First-principles data

Task: estimate the HSE12s result for Cr-site Ti in CrVMoO₇ in P1̄ (1 out of 4).
Answer: computed largest gap near EF 2.700 eV, computed ε(lowest unoccupied) − ε(highest occupied) 2.700 eV, net μ_spin per cell 10 Bohr magnetons and largest atomic spin magnetic moment 2.600 Bohr magnetons

Task: estimate the r2SCAN+rVV10 result for a neutral Ge vacancy defect (5-fold site) in Ba₂Pt₄NiGe₃ in P4̄m2 (cell size N_atoms = 30).
Answer: DOS near EF (about ±0.4 eV) 0.698 states/eV per atom

Q: What does HSE06 give for the (112̄0) CsYbS₂ surface in R3̄m (7.9 Å thick) (remark: 4f levels left out)?
A: The computed smallest direct gap is 3.405 eV.

Task: estimate the HSE06 result for a neutral Ta vacancy defect (site 2 of 5) in Ta₅VC₃ in P3m1 (cell size N_atoms = 36).
Answer: DOS near EF (about ±0.4 eV) 0.254 states/eV per atom

Task: estimate the PBEsol result for the (110) surface of MgYNiCu in F-43m (6.9 Å film).
Answer: workfunction 3.42 eV

Q: What does PET-OMat-S (machine-learned potential) give for Ta5Tl3 in Cmmm?
A: The cell volume per atom is 19.8 A^3/atom.

Q: What does PBEsol+DMFT give for Fe-site Co in V₅MoFe₂ in I4/mmm (with 25% cobalt)?
A: The largest paramagnetic-state d-shell local moment at long times is 0.461 Bohr magnetons and the largest instantaneous d-electron local moment is 1.877 Bohr magnetons.

Task: estimate the PBEsol result for Sc5CoNi4 in P4/mmm.
Answer: K0 121 GPa

Q: What does r2SCAN+rVV10 give for a 2D sheet of MnPdO₄?
A: The largest atomic spin magnetic moment is 2.716 Bohr magnetons.

Task: estimate the PBEsol result for In3PAs2 in I-4m2.
Answer: cell volume per atom 27.1 A^3/atom

Q: What does HSE06 give for the (101) Ta₅RhPt₄ surface in P4/mmm (8.3 Å thick)?
A: The DOS near EF (about ±0.2 eV) is 0.658 states/eV per atom.

Task: estimate the HSE06 result for Fe₃Co₅Pt in Imm2.
Answer: computed bandgap energy 0.00 eV

Q: What does PET-OMAD-S (machine-learned potential) give for As-site Si in B₄PAsSb₂ in Pmm2 (1 out of 8)?
A: The ΔE_sub is 0.19 eV.

Q: What does HISS+SOC give for the (010) BeGeN₂ surface in Pna2₁ (14.8 Å thick)?
A: The computed smallest direct gap is 4.679 eV.
Experiment gives bulk BeGeN2 (Pmc21) a band gap of 4.9 eV (powder, diffuse reflectance).

Task: estimate the PBEsol result for Sc₃Rh₂Ag in P4/mmm.
Answer: cell volume per atom 17.3 A^3/atom

Q: What does BLYP give for Sn-site Ga in Pt₂SnSi₂ in P6₃/mmc (1 out of 8)?
A: The DOS near EF (about ±0.4 eV) is 0.308 states/eV per atom.

Task: estimate the r2SCAN+D3(BJ) result for Cd-site Al in MgCdI₄ in R3̄m (1 out of 4).
Answer: lattice constant a 4.190 Å, c-axis length 41.56 Å, ⟨dNN⟩ (dopant site, 6-fold coordination) 2.955 Å and volumetric strain based on volume per atom -0.640 %

Task: estimate the LDA result for the (112̄0) SrCuAs surface in P6̄m2 (4.2 Å thick).
Answer: computed bandgap energy 0.35 eV

Task: estimate the PET-OMat-S (machine-learned potential) result for Sc₈C₄Sb₂AsP in Imm2.
Answer: Hill-averaged shear modulus GH 59.37 GPa, Hill-averaged Young's modulus 149.0 GPa, highest Γ-point phonon frequency of the simulation cell 571.0 1/cm, alloy formation enthalpy from the P6̄m2 parent compounds Sc₄C₂SbAs and Sc₄C₂SbP 4.681 meV per atom, polycrystalline Poisson's ratio ν (Hill average) 0.255 and speed of sound (longitudinal, polycrystalline) 6.272 km/s

Task: estimate the HSE06 result for the (101̄0) Hf₆GaP₂ surface in P6̄2m (18.5 Å thick).
Answer: DOS near EF (about ±0.2 eV) 0.433 states/eV per atom

Q: What does r2SCAN give for the (010) In₃GaPAs₃ surface in Cm (10.5 Å thick)?
A: The surface energy γ is 0.60 J/m2.

Q: What does PBEsol give for a neutral C vacancy defect (site 2 of 2) in V₅Al₂C₃ in R3̄m (vs. pure elements, 40 atoms/cell)?
A: The E_f is 1.47 eV.

Task: estimate the HISS result for the (112̄0) Sn₃P₄ surface in R3̄m (8.2 Å thick).
Answer: electron affinity (EA) 4.69 eV

Task: estimate the r2SCAN result for Ba₂CuO₃ in C2/m.
Answer: cell volume per atom 17.0 A^3/atom